Calculated properties

Compound  Symmetry  Functional  Incompressibility [GPa]  measured
SiAs4Se8  F-43m  r2SCAN+rVV10  41  -
Ni12TaSi3  Im-3m  DFT-r2SCAN  239  -
NaCoP  P4/nmm  DFT-r2SCAN  62  -
CrNaF6  P-1  r2SCAN+U+rVV10  19  -
Tm2CrO6  C2/c  DFT-r2SCAN  135  -
Cu2Zr2GeSi  I4mm  DFT-r2SCAN  146  -
Sn5O6  P21  DFT-r2SCAN  23  -
VAl2Li2O5  P-1  DFT-r2SCAN  164  -
In12GeSi12Se35  Cm  r2SCAN+rVV10  32  -
Tc2Mo2C3  P63/mmc  DFT-PBEsol  368  -
Sn3Ag5PtLi3  P3m1  DFT-r2SCAN  78  -
Al2Fe3Si3  P-1  DFT-r2SCAN  187  bulk modulus 152 GPa (polycrystal, 98% dense, ultrasonic sound velocities)
Ca2AcPI4  P3m1  DFT-r2SCAN  12  -
Bi3PtPd4Sb  P63/mmc  r2SCAN+rVV10  115  -
FeYSb2O6  P-31c  r2SCAN+U  28  -
Gd2Y3Sc27O48  R-3  DFT-r2SCAN  177  -